DFT-r2SCAN run on Sc₄GeTe₃ [I4/mmm, no. 139] finished: bulk modulus K = 68 GPa
DFT-r2SCAN run on ScFeRh₄Al₂ [P4/mmm, no. 123] finished: bulk modulus K = 196 GPa
DFT-r2SCAN run on Nb₃Mn₅Co₃Al [P3m1, no. 156] finished: bulk modulus K = 143 GPa
DFT-r2SCAN run on Zr2BSe [R-3m] finished: bulk modulus K = 134 GPa
r²SCAN+rVV10 run on BaCu₂InSe₄ [I4̄2m, no. 121] finished: bulk modulus K = 53 GPa
r²SCAN+rVV10 run on rock-salt cesium hydride [Fm3̄m, no. 225] finished: bulk modulus K = 10 GPa; vs lab value: bulk modulus = 7.6 GPa (X-ray diffraction)
DFT-r2SCAN run on TiCo₄Ga₅ [P4/mmm, no. 123] finished: bulk modulus K = 164 GPa
DFT-r2SCAN run on YSc₄Ru₅ [P4/mmm, no. 123] finished: bulk modulus K = 144 GPa
DFT-r2SCAN run on YPt₅Al₂ [I4/mmm, no. 139] finished: bulk modulus K = 190 GPa
DFT-r2SCAN run on Ca2Rh4CuAs3 [P-4m2] finished: bulk modulus K = 133 GPa
DFT-r2SCAN run on Ti₃TaGe₂C₂ [P3m1, no. 156] finished: bulk modulus K = 181 GPa
r²SCAN+U run on SrCr₁₀O₁₅ [Cmce, no. 64] finished: bulk modulus K = 174 GPa
r²SCAN+U run on BaSr₂CoO₅ [I4/mcm, no. 140] finished: bulk modulus K = 87 GPa
DFT-r2SCAN run on HfNiRu₂B [P4/mmm, no. 123] finished: bulk modulus K = 241 GPa
r²SCAN+rVV10 run on La4PtAsTe2 [P2/m] finished: bulk modulus K = 62 GPa
DFT-r2SCAN run on Sc₄Mg₃Ru [P4/mmm, no. 123] finished: bulk modulus K = 62 GPa